Calculations on tetragonal NbN [I41md] with SevenNet-0 (machine-learned potential) (remark: without LO-TO splitting) yield a highest-frequency Γ mode without LO–TO splitting of 546 cm⁻¹.

With SevenNet-0 (machine-learned potential), we obtain for orthorhombic CoPtNi2 [Pmmm] (remark: without LO-TO splitting) a highest-frequency Γ mode without LO–TO splitting of 261 cm⁻¹.

Calculations on rhombohedral Pb7S4Se3 [R3m] with PET-OMat-S (machine-learned potential) (remark: without LO-TO splitting) yield a highest-frequency Γ mode without LO–TO splitting of 217 cm⁻¹.

With r2SCAN meta-GGA, we obtain for tetragonal NbP [I41md] (remark: without LO-TO splitting) a highest-frequency Γ mode without LO–TO splitting of 389 cm⁻¹. As measured, NbP (I41md) has a highest zone-centre phonon of 391 cm⁻¹ (single crystal, Raman at room temperature).

With PET-OMat-S (machine-learned potential), we obtain for NiCr2S4 [Fd-3m] (remark: without LO-TO splitting) a highest-frequency Γ mode without LO–TO splitting of 365 cm⁻¹.

Calculations on rock-salt GaN [Fm-3m] (-3% (001) biaxial strain) with GFN1-xTB (tight binding) (remark: without LO-TO splitting) yield a highest-frequency Γ mode without LO–TO splitting of 207 cm⁻¹. As measured, unstrained GaN (F-43m) has a highest zone-centre phonon of 552 cm⁻¹.

With PET-OMat-S (machine-learned potential), we obtain for Pb2SeTe [P-4m2] (remark: without LO-TO splitting) a highest-frequency Γ mode without LO–TO splitting of 117 cm⁻¹.

With DFT-LDA, we obtain for NiAg [R-3m] (remark: without LO-TO splitting) a highest-frequency Γ mode without LO–TO splitting of 264 cm⁻¹.

With DFT-LDA, we obtain for rhombohedral ordered Cd0.5Zn0.5Te [R3m] (remark: without LO-TO splitting) a highest-frequency Γ mode without LO–TO splitting of 195 cm⁻¹.

With DFT (PBEsol), we obtain for a sheet of PbO (remark: without LO-TO splitting) a highest-frequency Γ mode without LO–TO splitting of 480 cm⁻¹.

With MACE-MPA-0 (machine-learned potential), we obtain for monoclinic In3Ga3P2As4 [Pm] (remark: without LO-TO splitting) a highest-frequency Γ mode without LO–TO splitting of 328 cm⁻¹.

With SevenNet-l3i5 (machine-learned potential), we obtain for rhombohedral TlGaSSe [R3m] (remark: without LO-TO splitting) a highest-frequency Γ mode without LO–TO splitting of 229 cm⁻¹.

With rigid-ion Morse (force field), we obtain for orthorhombic Sr3Ni2O5 [Immm] (remark: doubtful: it relaxed to a cell whose proportions differ from the given one's by over 8%; without LO-TO splitting) a highest-frequency Γ mode without LO–TO splitting of 587 cm⁻¹.

With DFT (PBE), we obtain for Si5C3 [P-43m] (+3% biaxial strain in the (001) plane) (remark: without LO-TO splitting) a highest-frequency Γ mode without LO–TO splitting of 641 cm⁻¹.

Calculations on cubic ordered Ge2.5Si0.5N4 [F-43m] with PET-OMat-S (machine-learned potential) (remark: without LO-TO splitting) yield a highest-frequency Γ mode without LO–TO splitting of 814 cm⁻¹.

Calculations on cubic perovskite CaTiO3 with DFT (PBE) (remark: without LO-TO splitting) yield a highest-frequency Γ mode without LO–TO splitting of 559 cm⁻¹.